First-principles data

tetragonal AlNbO4 (aluminum niobium oxide) (P-4m2, tetragonal), pressurized to 8 GPa
functional: PBE
atomic volume: 9.7 Å³ per atom

Mg2Mn2N (P4/mmm), +1% uniaxial strain along [100]
functional: PBE
remark: not the ground state
c-axis lattice parameter: 3.651 Å
ρ_calc: 4.117 g cm⁻³
average distance from each atom to its closest neighbor: 2.170 Å
minimum first-shell distance around Mn: 1.825 Å
longest Mn bond length in the first coordination shell: 3.087 Å

monoclinic Pt-Cu compound PtCu (C2, monoclinic)
functional: PBEsol
remark: doubtful
density of electronic states g(E) within roughly 0.4 eV on either side of the Fermi level: 0.714 states/eV per atom

hexagonal GeTe (P6_3/mmc, hexagonal)
functional: optB88-vdW
heat of formation: -0.07 eV per atom
experiment: GeTe (R3m): formation enthalpy -32.64 kJ/mol (298 K)

rhombohedral Co-Fe compound CoFe (R-3m, rhombohedral)
functional: MACE-MPA-0 (machine-learned potential)
atomic volume: 11.6 Å³ per atom
experiment: CoFe (Pm-3m): volume 11.66 Å³/atom (diffraction)

monoclinic CdHfO3 (cadmium hafnium oxide) (Cm, monoclinic)
functional: LDA
CBM effective mass: 0.33 m0

trigonal ordered In0.5Ga0.5S0.25Se0.75 (P3m1, trigonal)
functional: PBE+D3(BJ)
compression modulus: 29 GPa

cubic HfC (hafnium carbide) (Fm-3m, cubic), constrained to the HfN lattice
functional: PET-OMAD-S (machine-learned potential)
VRH shear modulus G: 188.6 GPa
VRH Young's modulus: 469.9 GPa
C11: 703.6 GPa
C12: 110.8 GPa
C44: 138.2 GPa
Hill-averaged Poisson ratio: 0.246
experiment: unstrained HfC (B1 NaCl, Fm-3m): shear modulus 195 GPa (298 K), C12 114 GPa (298 K); unstrained HfC (Fm-3m): Young's modulus 462 GPa (polycrystal, 298 K, C/Hf 0.967, adjusted to zero porosity), C11 500 GPa, C44 180 GPa, Poisson's ratio 0.17 (298 K, approximate value)

monoclinic KH2PO3S (Cm, monoclinic), +0.5% biaxial strain parallel to (010)
functional: PBEsol
strain energy: -0.032 meV per atom
mean in-plane stress σ∥ (positive = tensile): 0.197 GPa

rhombohedral Co-Ni-Fe compound CoNi2Fe2 (R3m, rhombohedral)
functional: EAM (force field)
remark: without LO-TO splitting
highest optical phonon frequency at Γ: 289 cm-1

rhombohedral ordered In0.8Ga0.2P0.4As0.6 (R3m, rhombohedral)
functional: PET-OMat-S (machine-learned potential)
heat of formation: -0.22 eV per atom

trigonal PtS2 (platinum sulfide) (P-3m1, trigonal)
functional: PBE+D3(BJ)
remark: without LO-TO splitting
highest optical phonon frequency at Γ: 332 cm-1
experiment: PtS2 (P-3m1): highest zone-centre phonon 343 cm⁻¹ (film, Raman)

orthorhombic CaMgSi (calcium magnesium silicide) (Pnma, orthorhombic), +1.6% [001] uniaxial strain
functional: PET-OMat-S+D3(BJ) (machine-learned potential)
atomic volume: 22.0 Å³ per atom
experiment: unstrained CaMgSi (Pnma): volume 22.93 Å³/atom (296 K, diffraction)

trigonal CaZn3O4 (calcium zinc oxide) (P3m1, trigonal)
functional: GW (G0W0 from PBE)
computed Eg: 2.36 eV

tetragonal Cd2HgTe3 (cadmium mercury telluride) (I-4m2, tetragonal)
functional: PBEsol
remark: doubtful: the gap is so narrow that the bands may be crossed or inverted
computed Eg: 0.11 eV

CsCl-type RuSi (Pm-3m), -3% uniaxial strain along [110], other dimensions held
functional: PBE
wavenumber of the lowest-lying optical phonon at the Brillouin zone centre (negative if imaginary): 210.5 cm-1

2H-SiC (P63mc), +2% biaxial strain in the (11-20) plane
functional: MEAM (force field)
atomic volume: 10.7 Å³ per atom
experiment: unstrained SiC (P63mc): volume 10.34 Å³/atom (diffraction)

orthorhombic Ag2MgGeS4 (Aem2, orthorhombic)
functional: PBEsol
relative energy vs. I-4 ordering: 9.853 meV per atom

TiTaC2 (R-3m), +3% biaxial strain in the (0001) plane
functional: LDA
density of electronic states g(E) within roughly 0.2 eV on either side of the Fermi level: 0.309 states/eV per atom
⟨vF⟩: 6.282 10⁵ m/s

monoclinic Sc2Ga2SiO8 (C2/m, monoclinic)
functional: PBE
computed min. direct gap: 3.291 eV

monoclinic CuGaBr4 (copper gallium bromide) (C2/m, monoclinic), -1% [010] uniaxial strain
functional: LDA
strain energy: 0.440 meV per atom
uniaxial tensile stress (negative in compression): -0.643 GPa

orthorhombic BC2N (Pmm2, orthorhombic), -2.25% biaxial strain parallel to (100)
functional: PBE
computed min. direct gap: 1.923 eV

rhombohedral WNbCSi (R3m, rhombohedral)
functional: PET-OMAD-S (machine-learned potential)
remark: without LO-TO splitting
highest optical phonon frequency at Γ: 652 cm-1

cubic Al-Au compound Al3Au (Pm-3m, cubic)
functional: EAM (force field)
atomic volume: 16.8 Å³ per atom

Ga3As2Sb (I-4m2)
functional: PBE
VRH shear modulus G: 35.02 GPa
VRH Young's modulus: 86.41 GPa
C11: 106.0 GPa
C12: 19.06 GPa
C13: 37.31 GPa
C33: 87.45 GPa

monoclinic CrTi2HfN4 (chromium titanium hafnium nitride) (P2/m, monoclinic)
functional: PBEsol
density of electronic states g(E) within roughly 0.2 eV on either side of the Fermi level: 0.478 states/eV per atom
spin polarization near the Fermi level: 8.21 %
highest spin moment of any atom: 2.119 μ_B

HfSiO4 (Pmma)
functional: PBEsol
computed Eg: 4.55 eV
experiment: HfSiO4 (amorphous): band gap 6.0 eV

tetragonal CoNi4Si10 (cobalt nickel silicide) (I4/mmm, tetragonal), +2% biaxial strain parallel to (001)
functional: PBE
a: 3.912 Å
c-axis lattice parameter: 26.31 Å
ρ_calc: 4.740 g cm⁻³
average distance from each atom to its closest neighbor: 2.345 Å
minimum first-shell distance around Si: 2.340 Å
longest Si bond length in the first coordination shell: 2.766 Å

AlIn4GaTe3Se3, nanosheet, biaxial strain ε∥ = +1.5%
functional: HSE06@PBE
computed min. direct gap: 1.971 eV

Cs4WTeO6 (P3), +2.25% shear strain between [1-100] and [11-20]
functional: PBE
remark: doubtful
harmonic mean of the directional hole effective masses: 1.284 m0

cubic V-Fe-Pt compound V6FePt (Pm-3, cubic)
functional: PBE
atomic volume: 13.3 Å³ per atom

MgGa2GeN4 (I-4), +3% biaxial strain in the (110) plane
functional: PBEsol
computed min. direct gap: 1.395 eV